Simulation summary

1. LiFe5Pd2N2 (I4/mmm): r2SCAN ΔH_f -0.2 eV/atom
2. EuGaGe (P-3m1): r2SCAN volumetric mass density 7.02 g cm⁻³, E_hull (compound itself excluded from the hull) 17 meV per atom, cohesive energy 3.66 eV/atom, N(E_F) 0.54 per eV per atom
3. Rh2CrSb (I4/mmm): r2SCAN site magnetic moment (max.) 3.36 Bohr magnetons, saturation magnetisation μ_0M_s 0.00 T, magnitude of the spin polarisation of the Fermi-level density of states 0.0 %, ferromagnetic stabilization energy relative to the lowest competing magnetic order -185 meV per magnetic atom
4. Heusler LiAg2In (Fm-3m): PBE cell volume per atom 18 Å3/atom; vs observed: volume 17.72 Å³/atom (diffraction)
5. YCo5 (P6/mmm): r2SCAN frozen-geometry energy gain of ferromagnetic over antiparallel order 97.8 meV per magnetic atom, change in the magnetic energy difference (antiparallel minus parallel) per 1% volume increase -2.40 meV per magnetic atom, volume change on going from antiparallel to parallel spin order -1.57 %, ratio of local moment magnitudes in the ferromagnetic state to those in the antiferromagnetic state 1.07
6. BaZn(CO3)2 (R-3c): PBE ΔH_f -1.8 eV/atom
7. Cu4SiAs3P5 (P-1): HSE06 calculated smallest valence-to-conduction band separation at the same k-point 1.79 eV, volumetric mass density 4.80 g cm⁻³, E_hull (compound itself excluded from the hull) 23 meV per atom
8. Tl2PbZrS4 (C2/c): r²SCAN+rVV10 compression modulus 49 GPa
9. BaPt3CuAu (P-6m2): r2SCAN cell volume per atom 19 Å3/atom
10. ScVO4 (Cmcm): PBEsol, Reuss's bound at 300 K bulk modulus in the Reuss approximation at room temperature calculated with the PBEsol functional 80.5 GPa; vs observed: ScVO4 (zircon, I41/amd): bulk modulus 178 GPa (300 K, high-pressure powder XRD)
11. Sr(OH)Cl·H2O (Cm): r2SCAN cell volume per atom 15 Å3/atom
12. Ba2AlRuO6 (Fm-3m): r2SCAN total magnetic moment per atom 0.0 Bohr magnetons per atom
13. ThBeSi (P6_3/mmc): PBE cell volume per atom 19 Å3/atom
14. Ca4MnO5 (P2_1/m): r²SCAN+U volumetric mass density 3.72 g cm⁻³, E_hull (compound itself excluded from the hull) 16 meV per atom
15. BaRh6P4 (I4/mmm): r2SCAN volumetric mass density 8.03 g cm⁻³, E_hull (compound itself excluded from the hull) -8 meV per atom, cohesive energy 5.35 eV/atom, N(E_F) 0.28 per eV per atom
16. Sr2La4Ni3O11 (Immm): r²SCAN+U total magnetic moment per atom 0.0 Bohr magnetons per atom
17. MgBeTe2 (I-42d): r2SCAN total magnetic moment per atom 0.0 Bohr magnetons per atom
18. Fe4OS3 (P4mm): r²SCAN+rVV10 site magnetic moment (max.) 2.88 Bohr magnetons, saturation magnetisation μ_0M_s 0.00 T, ferromagnetic stabilization energy relative to the lowest competing magnetic order -242 meV per magnetic atom
19. La2MgReO6 (P21/c): r2SCAN calculated VBM–CBM gap 1.5 eV
20. NaAg2CuF6 (Fm-3m): r2SCAN ΔH_f -1.7 eV/atom
21. Be2B3 (I-4): PBE compression modulus 203 GPa
22. RbSnSb (Imm2): r²SCAN+rVV10 ΔH_f -0.4 eV/atom
23. CsYZn2Po4 (P-3m1): r2SCAN ΔH_f -0.8 eV/atom
24. LaThN2Cl (P3m1): r²SCANh calculated VBM–CBM gap 2.5 eV